DFT results

layered hexagonal phase of AlN containing magnesium at 4.17% and hafnium at 4.17% of the cation sites, constrained to stay flat, stress-free, Al44Mg2Hf2N48 SQS supercell, one configuration | DFT (PBEsol) (remark: not checked against measurements) | lattice constant a 3.331 Å | lattice constant c 4.176 Å
SrTiO3 in the perovskite structure with 1 Mg and 2 La substituting for Ti and Sr, respectively, per 8 f.u., lowest-energy configuration found, zero stress, space group P1, pseudocubic axes with a ≤ b ≤ c | DFT (PBEsol) (remark: not checked against measurements) | lattice constant a 3.890 Å | lattice constant b 3.895 Å | lattice constant c 3.911 Å | volume per formula unit 59.26 Å³ | mean bond angle at the anions that join octahedra 165.6 degrees | largest deviation of a cell angle from 90° 0.2 degrees
TiO2 (rutile), (101) film at -0.5% biaxial strain, space group P21/c, the ideal rutile cell's axes | DFT (PBEsol) (remark: not checked against measurements; its symmetry isn't settled) | lattice constant a 4.581 Å | lattice constant b 4.570 Å | lattice constant c 2.942 Å | volume per formula unit 30.80 Å³ | largest deviation of a cell angle from 90° 0.4 degrees
polar orthorhombic (Pca21) ZrO2 with N on 3.12% of the anion sites and F on 3.12% of the anion sites, stress-free, Zr32O60N2F2 cell | r2SCAN+rVV10 (remark: not checked against measurements) | lattice constant a 5.272 Å | lattice constant b 5.069 Å | lattice constant c 5.099 Å
h-BN-like Al0.83Sc0.17N with 2.08% Y substitution on the cation sublattice, layers constrained to be planar, stress-free, Al39Sc8YN48 SQS supercell, one configuration | r2SCAN meta-GGA (remark: not checked against measurements) | lattice constant a 3.380 Å | lattice constant c 4.240 Å
Hf0.5Zr0.5O2 (polar orthorhombic Pca2₁) doped with Ca on 3.12% of the cation sublattice and charge-balanced by vacancies on 1.56% of O sites, (111) growth plane, +3% biaxial strain, disorder represented by a single quasi-random Zr16Hf15CaO63 supercell | DFT (PBEsol) (remark: not checked against measurements) | lattice constant a 5.306 Å | lattice constant b 5.105 Å | lattice constant c 5.119 Å
anatase-type TiO2 containing 1 oxygen vacancy and 1 Ti-site Ca for every 12 formula units, lowest-energy configuration found, zero stress, space group Cm, ideal anatase axes with a ≤ b | r2SCAN+rVV10 (remark: not checked against measurements) | lattice constant a 3.764 Å | lattice constant b 3.775 Å | lattice constant c 9.912 Å | volume per formula unit 35.21 Å³ | largest deviation of a cell angle from 90° 0.3 degrees
wurtzite Ga0.75Sc0.25N with Gd on 8.33% of the cation sites, stress-free, one quasi-random Ga32Sc12Gd4N48 cell | DFT (PBEsol) (remark: not checked against measurements) | lattice constant a 3.329 Å | lattice constant c 5.213 Å
Li2PdAl [F-43m, no. 216] | r2SCAN meta-GGA | lattice constant a 6.067 Å [experiment: a = 6.033 Å (diffraction)]
polar orthorhombic (Pca21) ZrO2 with Sc on 12.5% of the cation sites and compensating vacancies on 3.12% of the O sites, stress-free, one quasi-random Zr28Sc4O62 cell | r2SCAN+rVV10 (remark: not checked against measurements; the polar phase is strongly distorted) | lattice constant a 5.232 Å | lattice constant b 5.064 Å | lattice constant c 5.102 Å
layered hexagonal (held flat) GaN with Lu on 8.33% of the cation sites, stress-free, one quasi-random Ga44Lu4N48 cell | r2SCAN+rVV10 (remark: not checked against measurements) | lattice constant a 3.355 Å | lattice constant c 4.685 Å
B-doped wurtzite Ga0.75Sc0.25N with B on 8.33% of cation sites, stress-free, Ga32Sc12B4N48 SQS supercell, one configuration | DFT (PBEsol) (remark: not checked against measurements) | lattice constant a 3.248 Å | lattice constant c 5.131 Å